W3N2 (R-3m), spin-orbit: if heavy / Eliashberg theory (on r²SCAN's linear response, with PBEsol's spin-orbit correction) / ξ_clean (r²SCAN, incl. spin-orbit coupling correction, if any): 49 nm / relative spread of the superconducting gap Δ_k across the Fermi surface: 54 % / λ_ep⟨(ħω)²⟩ in r²SCAN, including any correction for spin–orbit coupling: 875 meV²
Y4NiRh2Pd (R-3m), spin-orbit: if heavy / r²SCAN / phonon-limited resistivity at 300 K along the most conductive direction (r2SCAN, with any spin-orbit correction): 8.79 μΩ·cm / ratio of worst-direction to best-direction resistivity in r2SCAN, after any SOC correction: 1.03 / r2SCAN Ziman electron-phonon resistivity at 77 K, SOC-corrected where applicable: 1.76 μΩ·cm / temperature coefficient of the phonon-limited resistivity at 300 K (r2SCAN, with any spin-orbit correction): 0.347 % per K / τ_Drude (300 K, r2SCAN, SOC-corrected where applicable): 18.5 fs / ħω_p (r2SCAN, incl. any SOC correction): 5.46 eV
Ba6CoSc2Ta3O18 (P-3m1) / r²SCAN+rVV10 / magnetic moment: 0.00 μB per atom
PF3 (Pnma) / PBE0 / theoretical direct band gap: 8.09 eV / density: 1.45 g/cc / E_compound − E_competing phases: -1 meV/atom
ZnNiO2 (R-3m) / r²SCAN+U / MFP above which phonons contribute half of κ_L at 300 K from the Boltzmann transport equation with r²SCAN+U: 33.6 nm / 4-phonon to total scattering rate ratio τ_4ph⁻¹/τ_tot⁻¹ for heat-carrying modes (phonon BTE, r2SCAN+U, 300 K): 11.0 %
chalcopyrite ZnSiP2 (I-42d) / HSE06 / theoretical E_g: 2.00 eV [experiment: band gap = 2.1 eV (chalcopyrite, earlier experiments on single crystals)]
ordered Hf0.5Zr0.5 (P-6m2) / r²SCAN / spectral bandwidth of optical hyperbolicity: 0.00 eV / chroma √(a*² + b*²): 5 / L* colour parameter: 83 / CIELAB a*: -3 / CIELAB yellow-blue coordinate b*: 3 / minimum ħω_p over polarizations: 3.80 eV
Te3Se3 (R3), Sb incorporated on the Te sublattice (Sb_{Te}) / the study of a defect (r²SCAN+rVV10, against HSE06's band edges) / defect formation energy at mid-gap under the most favorable growth conditions: 0.40 eV
Na4Ba3SrTi4Ta4O24 (R3m) / at 0 K, r²SCAN+rVV10 / maximum r_ij^S: 103.63 pm/V / constant-strain EO figure of merit n³r in the most favorable direction: 1211.6 pm/V / maximum ratio of clamped n³r to the dielectric constant in the field direction: 6.47 pm/V
Bi4WO8Te (Pnc2) / r²SCAN / theoretical direct band gap: 1.43 eV
Zn3H2I4 (C2/c) / HSE06 / heat of formation: -0.46 eV per atom
Na2YO2 (P-3m1) / r²SCAN+rVV10 / mean atomic volume: 17.5 Å3/atom
Re2C (P6_3/mmc) / r²SCAN+rVV10 / magnetic moment: 0.00 μB per atom
Pd4ZnAl3 (I4/mmm) / r²SCAN / heat of formation: -0.82 eV per atom
Ti8O13 (R-3) / r²SCAN+U, with HSE06's ε∞ / maximum zone-center phonon frequency with LO-TO splitting: 796 cm^-1 / largest principal refractive index: 2.32
Cr3CN2 (P-6m2) / r²SCAN / heat of formation: -0.35 eV per atom
LiAuAl2 (Fm-3m) / r²SCAN / mean atomic volume: 14.9 Å3/atom
Cu11Zn4GeSe16 (R3m) / r²SCAN / rigidity modulus: 19 GPa / elastic modulus: 52 GPa
Zr2N (P4_2/mnm) / r²SCAN / rigidity modulus: 71.4 GPa / elastic modulus: 190 GPa
NaSc3C (Pm-3m), no spin / r²SCAN / heat of formation: -0.05 eV per atom
Nd3GeS2 (Immm) / r²SCAN / density: 6.19 g/cc / E_compound − E_competing phases: -7 meV/atom / D(E_F): 0.28 per eV per atom
TiOTe (P2_13) / r²SCAN+U with the gap of HSE06, with independent particles / film extinction coefficient at 365 nm: 2.81 / n_film(365 nm): 3.84
Mn2GeO6 (C2/m) / HSE06 / heat of formation: -1.60 eV per atom
Mg2Mo3O8 (10-13) surface (P6_3mc) / r²SCAN (remark: may be polar) / γ_surf: 1.46 J m-2